* tremolite Ca2Mg5Si8O22(OH)2: GGA-PBEsol calculated energy gap 4.9 eV
* CuSO4 in Pnma: B3LYP formation energy from the elements -1.2 eV atom⁻¹; vs measured: formation enthalpy = -771.1 kJ/mol (powder, 298.15 K, calorimetry)
* La2O2Te in I4/mmm: HSE06+D3 calculated smallest direct gap 3.09 eV
* NdPO4 in P21/c: r²SCAN+D4 ε_s 11; vs measured: static permittivity = 10.3 (ceramic, microwave frequency)
* filled skutterudite LaFe4Sb12: PBEsol, Reuss's bound at 300 K, on the crystal relaxed again in that bulk modulus 96 GPa; vs measured: bulk modulus = 88.9 GPa (polycrystal, experimental value quoted from Recknagel et al.)
* ilmenite-type NaBiO3: r²SCAN+D3 cell parameter a 5.569 Å, cell length c 15.700 Å; vs measured: a = 5.567, c = 15.989 Å (ilmenite, powder neutron diffraction)
* BaFe12O19 in P63/mmc: HSE06+D3 (remark: D3 may have made this false) mean atomic volume 11 A^3/atom; vs measured: volume = 10.55 Å³/atom (diffraction)
* Ba3NiTa2O9 in P-3m1: B3LYP ε_inf 4.32
* rock-salt SrSe in Fm-3m, on the r2SCAN+rVV10 structure: r²SCAN0 calculated smallest direct gap 4.68 eV; vs measured: smallest direct gap = 4.47 eV (NaCl structure, 2 K, at X)
* alpha-Al2O3 in R-3c: BLYP longitudinal elastic wave velocity 10.4 km s⁻¹, transverse speed of sound 6.06 km s⁻¹, T_Debye 961 K; vs measured: longitudinal speed of sound = 10.86 km/s (sapphire), transverse speed of sound = 6.373 km/s (corundum, polycrystal, 298 K, ultrasonic interferometry), Debye temperature = 1024.8 K (α-Al2O3, 300 K, from elastic constants, Hill average of single-crystal constants, ultrasonic pulse)
* TlSe-type TlInTe2: SCAN cell parameter a 8.608 Å, cell length c 7.243 Å; vs measured: a = 8.494, c = 7.181 Å (diffraction)
* GdB6 in Pm-3m: LAK calculated energy gap 0.0 eV
* CuSe3Br in Pmna: GGA-PBEsol isotropic modulus of rigidity 11.2 GPa, E_iso 28.4 GPa, Poisson's ratio (polycrystalline average) 0.272, elastic stiffness coefficient c11 74.8 GPa, elastic stiffness coefficient c12 10.4 GPa, elastic stiffness coefficient c13 21.3 GPa
* rock-salt NaH, on the r2SCAN structure: RPA atomization energy per atom 1.99 eV atom⁻¹; vs measured: cohesive energy = 91.8 kcal/mol (298 K)
* Ag2CrO4 in Pnma: optB86b-vdW formation energy from the elements -1.2 eV atom⁻¹; vs measured: formation enthalpy = -731.74 kJ/mol (298 K)
* CaGeO3 perovskite in Pnma: rev-vdW-DF2 elastic stiffness coefficient c33 305 GPa, elastic stiffness coefficient c44 116 GPa, elastic stiffness coefficient c66 135 GPa
* VCo3 in P63/mmc: BLYP mean atomic volume 11 A^3/atom; vs measured: VCo3 (P6/mmm): volume = 11.21 Å³/atom (diffraction)
* EuCdGeSe4 in Ama2: PBE+D3 cell parameter a 10.583 Å, lattice constant b 10.416 Å, cell length c 6.682 Å; vs measured: a = 10.752, b = 10.627, c = 6.674 Å (293 K, X-ray diffraction, on the paper's own axes)
* MAX-phase Ti2AlN: OFR2 bulk modulus 169 GPa; vs measured: bulk modulus = 176.3 GPa (ultrasonic pulse echo)
* Cs2Ag2TiS4 in P42/mcm: r²SCAN+rVV10 mean atomic volume 27 A^3/atom; vs measured: volume = 27.35 Å³/atom (153 K, diffraction)
* braunite (Mn7SiO12): rVV10 Mn spin moment 3.91 Bohr magnetons
* Heusler Pd2TiSn in Fm-3m: BEEF-vdW net magnetization 0.0 Bohr magnetons per atom
* Ti3GeC2 MAX phase: BLYP (remark: the same as without the splitting, since it is a metal in BLYP) top Γ-point phonon frequency ν_max with the long-range dipole-dipole (LO-TO) correction 628 cm⁻¹
* θ-Fe4Al13 in C2/m: optB88-vdW net magnetization 0.0 Bohr magnetons per atom
* ilmenite NiTiO3 in R-3: r²SCAN+U (remark: the highest polar mode's) zone-center transverse-optic mode frequency ω_TO 684 cm⁻¹
* δ-NaAsSe2, on the r2SCAN+rVV10 structure: LC-ωPBE calculated energy gap 5.9 eV; vs measured: NaAsSe2 (Pc): band gap = 1.75 eV (powder, optical absorption edge)
* Li2Pd3B in P4332: LDA formation energy from the elements -0.5 eV atom⁻¹
* tetragonal FeTe: revPBE+D3 mean atomic volume 20 A^3/atom; vs measured: FeTe (P63/mmc): volume = 17.67 Å³/atom (diffraction)
* Na2Ti2Sb2O in I4/mmm: vdW-DF2 formation energy from the elements -1.1 eV atom⁻¹
* Al in Fm-3m: r²SCAN0 isotropic modulus of rigidity 47.3 GPa, E_iso 122 GPa, Poisson's ratio (polycrystalline average) 0.287, elastic stiffness coefficient c11 162 GPa, elastic stiffness coefficient c12 61.9 GPa, elastic stiffness coefficient c13 61.9 GPa; vs measured: shear modulus = 26.5 GPa (isotropic-solid value), Young's modulus = 70 GPa (thin rod), Poisson's ratio = 0.33 (fcc), C11 = 106.8 GPa (fcc, single crystal), C12 = 62 GPa (fcc, single crystal, 298 K)
* half-Heusler HfNiSn in F-43m: GGA-PBE mean atomic volume 19 A^3/atom; vs measured: volume = 18.76 Å³/atom (diffraction)
* pyrite-type MnSe2 in Pa-3: r²SCAN mean atomic volume 22 A^3/atom; vs measured: volume = 22.02 Å³/atom (diffraction)